Calculated properties

When Ti (P63/mmc) is measured, the volume is 17.64 Å³/atom (diffraction). PET-OMat-S (machine-learned potential) predicts that α-Ti has a volume of 17 Å³ per atom.
HSE06+D3 predicts that C2H3P (Cmc21) (at 4.5 GPa) has a volume of 10 Å³ per atom.
In experiments on unstrained C6H4F8N2O6 (P-1), the volume is 11.69 Å³/atom (293 K, diffraction). r2SCAN+D3(BJ) gives C6H4F8N2O6 (P-1) (+1.6% biaxial strain in the (100) plane) a volume of 11 Å³ per atom.
PBEsol predicts that B2 ErZn (Pm-3m) has a volume of 22 Å³ per atom.